Benchmark for C8H8F4I2N2 (P21/c)

### Volume
| source | value | notes |
|---|---|---|
| r2SCAN+rVV10 | 12.66 Å³/atom | calculated |
| expt. | 13.28 Å³/atom | 90 K, diffraction |